1. tetragonal Tl2NbO3F (space group I4mm), -1% strain applied along the [100] axis: r2SCAN average volume per atom 16.9 Å³ per atom
2. monoclinic CuWS4 (space group P2/c): r2SCAN ΔH_f -0.32 eV per atom
3. triclinic C12H4I4O2S4 (space group P-1), biaxially strained by -1% in the (100) plane: optPBE-vdW average volume per atom 17.5 Å³ per atom; vs lab value: unstrained C12H4I4O2S4 (P-1): volume = 17.76 Å³/atom (300 K, diffraction)
4. wurtz-kesterite Ag2ZnSiS4, +1.5% strain applied along the [001] axis: r2SCAN average volume per atom 20.9 Å³ per atom
5. V4Fe2NiPtSn4 (space group I-4): r2SCAN average volume per atom 16.8 Å³ per atom
6. tetragonal SrY2Cl8 (space group P4/mmm): HSE06 ΔH_f -2.42 eV per atom
7. trigonal Rh3Zn2Sb (space group P-3m1), -0.8% strain applied along the [11-20] axis: PBEsol (remark: doubtful: the k-mesh, or the interpolation on it, may be too coarse) uniaxial stress σ (positive in tension) 1.058 GPa
8. tetragonal LaPdSb2 (space group P4/nmm), at the lattice parameters of UPdSb2: r2SCAN DOS within ~0.4 eV of E_F 0.573 states/eV per atom
9. rhombohedral Bi6O8S (space group R-3), at 7.5 GPa: SevenNet-l3i5 (machine-learned potential) average volume per atom 16.0 Å³ per atom
10. monoclinic CuSnGeO5 (space group C2/c): SevenNet-l3i5 (machine-learned potential) ΔH_f -1.28 eV per atom
11. RuSn4 (space group P3121): HSE06 ΔH_f -0.14 eV per atom
12. β-InSe: B3LYP theoretical VBM–CBM gap 1.53 eV; vs lab value: band gap = 1.34 eV (as the energy of the lowest free exciton, at 17 K, by optical absorption, on a single crystal)
13. BaMnNiP2 (space group I-4m2), +3% shear strain between [001] and [100]: PET-OMAD-S (machine-learned potential) E(ε) − E(0) 2.069 meV atom⁻¹, shear component of the stress tensor 1.222 GPa
14. cubic BaSrAgBi (space group F-43m): AM05 aggregate compressional wave velocity V_P 3.050 km s⁻¹, transverse sound velocity v_t of the polycrystalline aggregate 1.792 km s⁻¹, θ_D from elastic constants 182.3 K
15. monoclinic SeTe (space group C2/m): r²SCAN+D3(BJ) average volume per atom 30.1 Å³ per atom
16. hexagonal SrIn (space group P63/mmc): MS1 average volume per atom 41.6 Å³ per atom
17. monoclinic NiAu2 (space group C2/m): PBEsol minimum first-shell distance around Ni 2.439 angstrom, longest Ni–neighbour distance in the first coordination sphere 2.828 angstrom
18. tetragonal Sc5Ag4Li (space group P4/mmm): r²SCAN+D3(BJ) DOS within ~0.2 eV of E_F 0.809 states/eV per atom
19. 6H-ZnS (space group P63mc), -1.5% strain applied along the [11-20] axis: HSE06 average nearest-neighbor distance 2.338 angstrom, minimum first-shell distance around S 2.337 angstrom, longest S–neighbour distance in the first coordination sphere 2.348 angstrom
20. hexagonal TaNbC2 (space group P-6m2), at 20 GPa: r2SCAN cell length a 3.046 angstrom, lattice constant c 5.260 angstrom, theoretical density 11.70 g/cc, average nearest-neighbor distance 2.195 angstrom, minimum first-shell distance around Nb 2.198 angstrom, longest Nb–neighbour distance in the first coordination sphere 2.198 angstrom
21. tetragonal Pb5S2SeTe2 (space group I4mm), biaxially strained by +2.4% in the (110) plane: r2SCAN average volume per atom 32.5 Å³ per atom
22. orthorhombic LaZrNO2 (space group Pmma): LAK (remark: doubtful) hole conductivity effective mass (directional harmonic mean) 0.722 m_e
23. hexagonal IrCo5 (space group P-62m): HSE06 (remark: doubtful: it relaxed to a cell whose proportions differ from the given one's by over 8%) DOS within ~0.2 eV of E_F 0.448 states/eV per atom, spin polarisation near the Fermi level -45.40 %, largest on-site spin moment 2.123 Bohr magnetons
24. trigonal SnV2S5Te (space group P3m1), at the lattice parameters of SnMo2S5Te: HSE06+D3(BJ) DOS within ~0.2 eV of E_F 0.045 states/eV per atom, spin polarisation near the Fermi level 72.89 %, largest on-site spin moment 1.349 Bohr magnetons